Calculated properties

SrGa<sub>2</sub>S<sub>2</sub>Se<sub>2</sub> [Cccm] was studied in SevenNet-l3i5 (machine-learned potential), where its heat of formation equals -1.11 eV/atom.
Na<sub>6</sub>Al<sub>2</sub>As<sub>3</sub>P [Cm] was studied in DSH, where its calculated E<sub>g</sub>^dir equals 2.284 eV.
NiIr<sub>7</sub> [Fm-3m] was studied in r2SCAN, where its density of electronic states g(E) within roughly 0.2 eV on either side of the Fermi level equals 0.801 states/eV per atom, its spin polarisation in the vicinity of the Fermi level equals -9.73 % and its largest local magnetic moment (spin contribution) equals 1.120 μB.
Within SevenNet-0 (machine-learned potential), Sc<sub>2</sub>TlO<sub>4</sub>F [C2/m] is found to have a volume of 11.8 Å³/atom.
Within PBEsol, In<sub>2</sub>Al<sub>3</sub>As<sub>4</sub>P [R3m] is found to have a volume of 24.3 Å³/atom.
Within PBEsol, CdAlSbTe [Cm] (remark: doubtful) is found to have a direction-averaged optical dielectric constant of 10.56 and a long-wavelength index of refraction (isotropic average) of 3.250.
Lu2Mn3NiGe4 [C222] was studied in HSE06 (remark: doubtful), where its volume equals 17.8 Å³/atom.
Within HSE06, Mg<sub>6</sub>HgS<sub>6</sub>Se [R3m] is found to have a calculated E<sub>gap</sub> of 2.23 eV.
Within PBEsol, YGaN<sub>2</sub> [P-4m2] (remark: without LO-TO splitting) is found to have an ω<sub>max</sub>(Γ) of 602 cm^-1.
Within PBEsol, NiGe (nickel germanide) [P6<sub>3</sub>/mmc] (in the NiSn lattice) (remark: without LO-TO splitting) is found to have an ω<sub>max</sub>(Γ) of 232 cm^-1.
wurtzite ZnO [P63mc] (-1% biaxial strain in the (10-10) plane) was studied in LDA (remark: without LO-TO splitting), where its ω<sub>max</sub>(Γ) equals 553 cm^-1. In the lab, unstrained ZnO (P63mc) shows a highest zone-centre phonon of 551.7 cm⁻¹ (single crystal, 10 K, inelastic neutron scattering).
Within SCAN+rVV10, NaLiMgTe<sub>2</sub> [I-4m2] is found to have a CBM effective mass of 0.20 m_0.
Ba2Mg2SeS3 [Pmm2] was studied in PET-MAD-S 1.6 (machine-learned potential), where its volume equals 26.3 Å³/atom.
Sc<sub>2</sub>S<sub>2</sub>BrI [Pmm2] was studied in rVV10, where its lowest optical phonon frequency at Γ (imaginary shown as negative) equals 58.60 cm^-1.
Within r2SCAN, MoNb [Fd-3m] is found to have a volume of 16.6 Å³/atom.
Within r2SCAN, MoAgPt [I4mm] (on the lattice of MoRhPt) is found to have a c-axis resistivity scaling figure of merit (ρ<sub>0λ</sub>) of 14.47 10⁻¹⁶ Ω m².
Within PBEsol, Ca<sub>2</sub>Ag<sub>8</sub>ZnHg [P-6m2] (in the Sr<sub>2</sub>Ag<sub>8</sub>ZnHg lattice) (remark: without LO-TO splitting) is found to have an ω<sub>max</sub>(Γ) of 216 cm^-1.
Within r2SCAN, RbMoSeO6 [P312] (on the lattice of RbMoTeO6) is found to have an avg. NN distance r<sub>NN</sub> of 2.040 angstrom and an average distance from the Se site to its 6 nearest neighbors of 1.916 angstrom.
Si4Ge3Sn [Cm] was studied in WC, where its density of electronic states g(E) within roughly 0.2 eV on either side of the Fermi level equals 0.038 states/eV per atom.
MgHfIr2 [Fm-3m] was studied in PBEsol (remark: without LO-TO splitting), where its ω<sub>max</sub>(Γ) equals 316 cm^-1.
Ni<sub>3</sub>PdIn<sub>8</sub> [Pm-3m] was studied in MACE-MPA-0 (machine-learned potential), where its lowest optical phonon frequency at Γ (imaginary shown as negative) equals 65.38 cm^-1.
Within PET-OMat-S (machine-learned potential), Zn<sub>2</sub>TaN<sub>3</sub> [Cmc2<sub>1</sub>] is found to have a volume of 13.0 Å³/atom.
Within HSE06+D3(BJ), HfSnS2Se2 [Cm] (-4.5% uniaxial strain along [001], other dimensions held) (remark: doubtful) is found to have a calculated E<sub>gap</sub> of 0.56 eV.
Ta<sub>2</sub>NiAl<sub>3</sub> [R-3m] was studied in MACE-MPA-0 (machine-learned potential), where its elastic stiffness coefficient c<sub>44</sub> equals 108.5 GPa, its ν<sub>VRH</sub> equals 0.250, its isotropic aggregate V<sub>P</sub> equals 6.012 km/s, its shear sound speed (polycrystalline) equals 3.473 km/s and its Debye characteristic temperature from elastic data equals 467.6 K.